Simulation summary

RPBE gives a (2 0 1) slab of Li3Cu2O4 (C2/m) (remark: relaxed again to a volume 22% larger than its try's) an adsorption energy of H by RPBE of -0.83 eV, an adsorption energy of CH3 by RPBE of 0.58 eV and an adsorption energy of H less that of CH3 by RPBE of -1.41 eV.
r2SCAN+rVV10 gives Cu2InGaS4 (I-42m) a shear modulus of 32 GPa and a Young's modulus of 85 GPa.
Experimentally, ZnO (P63mc) has an ionisation energy of 7.82 eV (photoemission threshold). r2SCAN meta-GGA predicts that a (1 0 0) slab of B1 ZnO has an ionization potential of 5.23 eV.
r2SCAN+rVV10 predicts that a (2 1 0) slab of Ba4Hf3TiO12 (Im-3m) has a surface energy of 1.62 J/m2.
a Pourbaix diagram (r2SCAN, with tabulated energies of ions and oxides) predicts that TbAuGa2 (Cmcm) (pH: 7) has a driving force to decompose in water at pH 7 and 0 V of 1.51 eV per atom, a share of its atoms other than O and H that dissolve or leave as gas at pH 7 and 0 V of 25 % and a volume of the solids with oxygen that it turns into at pH 7 and 0 V, over its own of 0.7.
In experiments on Fe2O3 (α (hematite), R-3c), the density is 5.26 g/cm³. r2SCAN+U+rVV10 gives post-perovskite Fe2O3 (Cmcm) a density of 5.60 g/cm³ and an energy above competing phases of 167 meV/atom.
G0W0@r2SCAN gives NaPF6 (Fm-3m) a theoretical band gap by G0W0 of 13.61 eV.
r2SCAN meta-GGA gives Ti16C5N3 (R-3m) (remark: the magnetic order is undecided) a largest atomic moment of 0.06 μB, a magnetisation of 0.04 T, a size of the spin polarisation at Fermi level of 37 % and a lead of parallel spins over the best other order of 2 meV per magnetic atom.
r2SCAN+rVV10 predicts that K2BaTa2O7 (I4/mmm) has a formation energy of -3.05 eV/atom.
r2SCAN+rVV10 predicts that Sc6Sn2O (Fm-3m) has a formation energy of -1.16 eV/atom.
RPBE gives a (1 0 3) slab of BaAl2Ge2 (I4/mmm) (slab: large) an adsorption energy of O by RPBE of -0.407 eV.
r2SCAN meta-GGA gives Ba2MnO4 (Pnma) a bulk modulus of 72 GPa.
r2SCAN meta-GGA gives Li9BaPd3 (C2/m) a bulk modulus of 30 GPa.
r2SCAN, for its lowest face gives Li2Zn2W2O9 (P-3c1) a surface energy of 0.37 J/m² and an ionisation energy of the face of 6.02 eV.
r2SCAN meta-GGA gives Ca7MnRu16O48 (P-31m) (remark: the magnetic order is undecided) a magnetic moment of 0.07 μB/atom.
r2SCAN+DMFT at 600 K, paramagnetic gives CuNi3O6 (Cmmm) (double counting: following, kelvin: 600) a paramagnet's gap by DMFT of 0.0 eV.